Calculated properties

We ran LDA on ordered Rb₀.₅K₀.₅C (Pnma, orthorhombic) and found that its calculated smallest direct gap is 3.446 eV.

When bulk CuInTe2 (I-42d) is measured, the band gap is 0.93 eV (polycrystal, 295 K, diffuse reflectance). When the (100) surface of CuInTe2 (Pmn21) (4.4 Å film) is calculated with HISS+SOC, the calculated smallest direct gap is 1.681 eV.

We ran HSE06 on the (010) surface of Ga2AlAsSe3 (Cm) (3.9 Å film) and found that its calculated smallest direct gap is 3.478 eV.

Experimentally, bulk ZnSe0.5Te0.5 (alloy, F-43m) has a band gap of 2.3 eV. When the (110) surface of Zn2SeTe (I-42d) (14.5 Å film) is calculated with N12-SX, the calculated smallest direct gap is 2.555 eV.

When the (11-20) surface of SrHOI (P63mc) (10.5 Å film) is calculated with HSE06, the calculated smallest direct gap is 4.697 eV.

When a (010)-oriented surface of BeK₂O₂ (P2₁/c, monoclinic) (11.5 Å film) is calculated with HSEsol, the calculated smallest direct gap is 3.346 eV.

We ran HSE06 on a (100)-oriented surface of CsO₂Cl (Cmcm, orthorhombic) (6.5 Å film) and found that its calculated smallest direct gap is 4.450 eV.

We ran HSE06 on ordered Ba₀.₅Sr₀.₅Cl₂ (R-3m, rhombohedral) and found that its calculated smallest direct gap is 6.801 eV.